First-principles data

| Compound | Space group | System | lab value | Theory | Theoretical Eg^dir [eV] |
|---|---|---|---|---|---|
| ZrTiO4 | Cmmm | +0.75% shear strain between [100] and [001] | unstrained ZrTiO4 (alloy, Pbcn): band gap 3.65 eV (diffuse reflectance at room temperature) | PBE | 2.230 |
| ordered Na0.75Li0.25S | P-6m2, #187 | - | - | HSE06@PBE | 2.216 |
| BeBr2 | Ibam | - | - | PBE0@PBE | 7.386 |
| Sn3Se4S2 | - | sheet, -2% uniaxial strain in its plane, at right angles to a shortest lattice vector | - | HSE06@PBE | 2.047 |